With PBE+D3(BJ), we obtain for WSeS (tungsten sulfide selenide) (P-6m2) (-2.4% (0001) biaxial strain) a strain normal to the (0001) plane of 0.862 %.
With r2SCAN meta-GGA, we obtain for ordered PtGe0.125Si0.875 (Cm) (remark: doubtful: it includes the strain energy of another functional's geometry) a formation energy of -0.66 eV per atom.
Calculations on TiNbO4 (I-4m2) (+3% uniaxial deformation along [001]) with DFT (PBEsol) yield a density of states within about 0.2 eV of the Fermi level of 0.598 states/eV per atom, a spin polarisation near the Fermi level of 69.44 %, a largest spin moment on one atom of 0.443 μB, an energy relative to the unstrained cell of 2.249 meV/atom and a uniaxial stress, positive in tension of 2.220 GPa.
With DFT (PBEsol), we obtain for ordered Sn0.5Si0.125Ge0.375 (P3m1) (+3% biaxial (0001) strain at constant perpendicular cell length) a density of states within about 0.2 eV of the Fermi level of 0.108 states/eV per atom, an energy relative to the unstrained cell of 17.58 meV/atom and a mean in-plane stress, positive in tension of 3.295 GPa.
With DFT (PBEsol), we obtain for MnCoPd3Pt3 (Pmm2) (lattice fixed to that of MnCoPd3Ni3) a magnetic moment of 0.90 μB per atom.
With r2SCAN meta-GGA, we obtain for BaMnNiF7 (C2) a largest spin moment on one atom of 3.750 μB.
With MS2, we obtain for CsCl (caesium chloride) (Pm-3m) (-4.5% (110) biaxial strain) a volume of 33.3 Å³ per atom. Experimentally, unstrained CsCl (Pm-3m) has a volume of 35.04 Å³/atom (diffraction).
With DFT (PBEsol), we obtain for YMnC (P4/nmm) a density of states within about 0.2 eV of the Fermi level of 0.913 states/eV per atom, a shear modulus (Hill average) of 51.44 GPa, a Young's modulus (Hill average) of 133.5 GPa, an elastic constant C11 of 229.5 GPa, an elastic constant C12 of 88.03 GPa and an elastic constant C13 of 64.80 GPa.
Calculations on RuCoPtRh (P4mm) with WC yield a density of states within about 0.2 eV of the Fermi level of 1.187 states/eV per atom, a mean Fermi velocity of 3.592 10⁵ m/s, a spin polarisation near the Fermi level of -25.46 % and a largest spin moment on one atom of 1.453 μB.
With PET-OMat-S (machine-learned potential), we obtain for CdSnSTe (R3m) an elastic constant C11 of 61.73 GPa, an elastic constant C12 of 33.20 GPa, an elastic constant C13 of 17.80 GPa, an elastic constant C33 of 29.44 GPa and an elastic constant C44 of 0.45 GPa.
Calculations on MgZrTa2O8 (Cm) (+3% (001) biaxial strain) with PET-OMAD-S+D3(BJ) (machine-learned potential) yield an energy relative to the unstrained cell of 18.71 meV/atom and a mean in-plane stress, positive in tension of 8.078 GPa.
Calculations on Al2Cu (P-3m1) (+2% biaxial (0001) strain at constant perpendicular cell length) with PET-OMat-S (machine-learned potential) (remark: without LO-TO splitting) yield a highest zone-center phonon of 325 cm⁻¹.
Calculations on a sheet of SnBiSbTe4 (+2% uniaxial strain in its plane, at right angles to a shortest lattice vector) with DFT (PBE) yield a mean distance to the nearest neighbour of 3.107 Å, a height between the outermost atoms of 11.14 Å, a shortest distance from Sb to its first shell of neighbours of 3.027 Å, a longest distance from Sb to its first shell of neighbours of 3.233 Å and a transverse strain in the plane of -0.446 %.
Calculations on ordered Hf0.5Zr0.5 (P-6m2) (+3% biaxial (0001) strain at constant perpendicular cell length) with DFT (PBEsol) (remark: without LO-TO splitting) yield a highest zone-center phonon of 122 cm⁻¹.
Calculations on Ruddlesden-Popper Ba2SnO4 (I4/mmm) with PET-OMat-S (machine-learned potential) yield a lowest optical phonon at the zone centre (negative if imaginary) of 84.45 cm⁻¹.
With DFT (PBEsol), we obtain for NiCu2 (I4/mmm) (lattice fixed to that of PtCu2) a mean distance to the nearest neighbour of 2.532 Å and a mean distance from the Ni site to its 12 nearest neighbours of 2.612 Å.
Calculations on CsCl-type ScRu (-3% uniaxial deformation along [110]) with DFT (PBE) yield a volume of 16.4 Å³ per atom. In the lab, unstrained ScRu (Pm-3m) shows a volume of 16.43 Å³/atom (diffraction).
Calculations on Rb2NaMnF6 (I4/mmm) with PBE+U yield a lattice constant a of 6.017 Å and a lattice constant c of 8.870 Å. In experiments on it, a = 5.915, c = 8.66 Å (diffraction).
Calculations on LiCuClBr (P3m1) with PET-MAD-S 1.6 (machine-learned potential) yield a volume of 21.4 Å³ per atom.
With AM05, we obtain for Sr3ZrSn2O9 (P-3m1) a hole mass (harmonic mean over directions) of 1.151 m_e.
With PET-OMat-S (machine-learned potential), we obtain for V6PN2 (P-31c) a shear modulus (Hill average) of 99.80 GPa, a Young's modulus (Hill average) of 260.6 GPa, a highest zone-centre vibration of the computed cell of 615.8 cm⁻¹ and an energy relative to the P312 order of 6.622 meV/atom.
With DFT (PBE), we obtain for Ga2AlB3N6 (P3m1) a formation energy of -0.58 eV per atom.
Calculations on AlGa3O6 (R3) (-1.6% biaxial strain in the (10-10) plane) with DFT (PBEsol) yield a lattice constant c of 13.13 Å, a density of 5.964 g/cm³, a mean distance to the nearest neighbour of 1.889 Å, a shortest distance from O to its first shell of neighbours of 1.855 Å, a longest distance from O to its first shell of neighbours of 2.115 Å and a strain normal to the (10-10) plane of 1.291 %.
With SevenNet-0 (machine-learned potential), we obtain for a sheet of WVS4 (+0.8% biaxial strain in its plane) (remark: without LO-TO splitting) a highest zone-center phonon of 390 cm⁻¹.